First-principles data

## orthorhombic Sc₄SbS₂ in Cmcm, #63, under biaxial strain of -3% in the (001) plane
PET-OMAD-S (machine-learned potential) results
volume per atom: 19.1 Å³/atom

## orthorhombic AgAuAl in Cmcm, #63
PET-OMat-S (machine-learned potential) results
volume per atom: 16.8 Å³/atom

## monoclinic TlNbOBr₄ in C2, #5, under biaxial strain of -0.8% in the (010) plane
rev-vdW-DF2 results
conduction-band effective mass: 0.84 m_e

## trigonal Hg₂ZnSb₂ in P3m1, #156
PBEsol+D3(BJ) results
calculated E_gap: 0.00 eV

## orthorhombic YF₃ in Pmmn, #59
DFT (LDA) results
calculated E_gap: 6.71 eV

## monoclinic VCdI₄ in C2/m, #12
HSE06+D3(BJ) results
magnetization M: 0.50 μB per atom

## triclinic C₂H₆N₁₀O₂ in P-1, #2, under biaxial strain of -1% in the (001) plane
r2SCAN+D4 results
volume per atom: 8.6 Å³/atom
experiment: unstrained C2H6N10O2 (P-1): volume = 8.77 Å³/atom (298 K, diffraction)

## orthorhombic ReFe₂Si₃ in Cmmm, #65
hybrid DFT (HSE06) results
density of states N(E) averaged over approximately EF ± 0.2 eV: 0.303 states/eV per atom
electron spin polarization in an energy window around EF: -4.06 %
largest on-site spin moment: 2.577 μ_B

## tetragonal Sr₂Pd₃AgBi₄ in P-4m2, #115
LDA (VWN) results
density of states N(E) averaged over approximately EF ± 0.2 eV: 0.417 states/eV per atom

## hexagonal Sc₃RuIr₂Ga₃ in P-62m, #189
SevenNet-l3i5 (machine-learned potential) results
elastic stiffness constant C44: 24.12 GPa
νH: 0.412
longitudinal acoustic velocity (polycrystalline average): 4.351 km/s
polycrystalline shear wave velocity: 1.680 km/s
θD from the mean sound velocity: 222.3 K

## cubic MnRhCoGe in F-43m, #216
hybrid DFT (HSE06) results
compression modulus: 161 GPa

## trigonal Hg₂ZnSeTe₂ in P3m1, #156, at a pressure of 6 GPa
MACE-MPA-0 (machine-learned potential) results
volume per atom: 28.9 Å³/atom